Calculated properties

rock-salt CaS (Fm-3m), at 0.5 GPa; r2SCAN; melting temperature T_m: 2809 K [expt.: CaS (Fm-3m) at ambient pressure: melting point = 2500 °C]
rock-salt lithium chloride (Fm-3m); r2SCAN; melting temperature T_m: 812.2 K [expt.: melting point = 614 °C (cubic)]
stannite Cu2HgSnS4; PBEsol; melting temperature T_m: 861.8 K [expt.: melting point = 1118 K]
cadmium germanium phosphide chalcopyrite; r2SCAN; melting temperature T_m: 1056 K [expt.: melting point = 1073 K]
cuprite (cuprous oxide); r2SCAN; melting temperature T_m: 1225 K [expt.: melting point = 1508 K]